Computed values

formula & space group & case & functional & remark & result & measured \\
\hline
LaV3O9 & P21/m & - & PBE+U & - & maximum site-projected spin moment 0.000 μ_B & - \\
SnCrAg$_{2}$O$_{5}$ & #1 & - & r²SCAN & - & maximum site-projected spin moment 2.050 μ_B & - \\
PtCoBa$_{3}$O$_{6}$ & #15 & - & r²SCAN & - & maximum site-projected spin moment 2.650 μ_B & - \\
spinel cobalt gallate & - & - & GGA-PBEsol & doubtful & maximum site-projected spin moment 2.505 μ_B & - \\
BiNi$_{4}$B$_{3}$O$_{10}$ & #8 & - & r²SCAN & - & maximum site-projected spin moment 1.700 μ_B & - \\
Sn$_{3}$CuO$_{4}$ & - & two-dimensional crystal, uniaxially strained in-plane by +6%, normal to a shortest lattice vector & HSE03 & - & maximum site-projected spin moment 0.679 μ_B & - \\
spinel tricobalt tetraoxide & - & - & PBE+U & not the ground state; doubtful: the run may have ended in a false, metastable or unconverged electronic or spin state & maximum site-projected spin moment 2.949 μ_B & ordered moment 3.26 μB (spinel, powder, for Co, 4.2 K, neutron diffraction) \\
cubic copper(II) chromite & - & under biaxial strain of +1.5% in the (111) plane, other dimensions fixed & GGA-PBE & - & maximum site-projected spin moment 2.644 μ_B; E(ε) − E(0) 5.090 meV/atom; average of the two in-plane principal stresses (tension taken as positive) 5.475 GPa & unstrained CuCr2O4 (Fddd): ordered moment 2.61 μB (for Cr, 2 K, neutron powder diffraction) \\
MnI$_{2}$ (manganese diiodide) & - & two-dimensional crystal & WC & not the ground state & maximum site-projected spin moment 4.448 μ_B & - \\
SnMnBa$_{2}$O$_{6}$ & #164 & uniaxially strained by -1% along [0001] & GGA-PBE & - & maximum site-projected spin moment 2.754 μ_B; E(ε) − E(0) 1.134 meV/atom; uniaxial stress (+ tensile, − compressive) -2.075 GPa & - \\
hexagonal Gd2O3 & P-3m1 & - & GGA-PBEsol & - & maximum site-projected spin moment 6.778 μ_B & - \\
K2NiF4 & I4/mmm & +3.38% shear strain between [100] and [001] & PW91 & - & maximum site-projected spin moment 1.603 μ_B & unstrained K2NiF4 (K2NiF4 type, I4/mmm): ordered moment 2 μB (for Ni) \\
Mn$_{3}$Cu$_{9}$Gd$_{2}$P$_{7}$ & #6 & - & PBE+U & - & maximum site-projected spin moment 6.880 μ_B & - \\
FeCd$_{2}$SiO$_{5}$ & #129 & - & r²SCAN & - & maximum site-projected spin moment 3.670 μ_B & - \\
TaMnTlO$_{4}$ & #95 & - & PBE+U & - & maximum site-projected spin moment 4.630 μ_B & - \\
GaPt$_{9}$Eu$_{2}$ & #65 & - & PBE+U & - & maximum site-projected spin moment 6.650 μ_B & - \\
FeCdMg$_{2}$O$_{4}$ & #123 & P = 10 GPa & HSE & - & maximum site-projected spin moment 3.392 μ_B & - \\
CrNb$_{2}$Ba$_{3}$O$_{9}$ & #164 & - & r²SCAN & - & maximum site-projected spin moment 2.650 μ_B & - \\
HFeO$_{2}$ & #2 & - & rSCAN & - & maximum site-projected spin moment 4.005 μ_B & HFeO2 (goethite, Pnma): ordered moment 3.8 μB (for Fe) \\
IrFeP & #38 & ε$_{biax}$ = -3% in the (001) plane & GGA-PBE & - & maximum site-projected spin moment 2.367 μ_B; E(ε) − E(0) 17.49 meV/atom; average of the two in-plane principal stresses (tension taken as positive) -7.300 GPa & - \\
calcite-type ferric borate & #167 & under uniaxial strain of +1.6% in the [0001] direction, other dimensions fixed & r²SCAN & not the ground state & maximum site-projected spin moment 4.213 μ_B; E(ε) − E(0) 1.446 meV/atom; uniaxial stress (+ tensile, − compressive) 3.793 GPa & unstrained FeBO3 (R-3c): ordered moment 4.7 μB (for Fe, at 77 K) \\
MnGa$_{2}$Se$_{4}$ (manganese gallium selenide) & #121 & ε$_{biax}$ = -1.6% in the (001) plane & LDA & - & maximum site-projected spin moment 4.575 μ_B & unstrained MnGa2Se4 (I-4): ordered moment 4.8 μB (for Mn, neutron powder diffraction at 4.2 and 3 K) \\
FeCuOTe & #156 & - & HSE03 & not the ground state & maximum site-projected spin moment 3.439 μ_B & - \\
MnAgRbF$_{6}$ & #74 & - & PBE+U & - & maximum site-projected spin moment 3.580 μ_B & - \\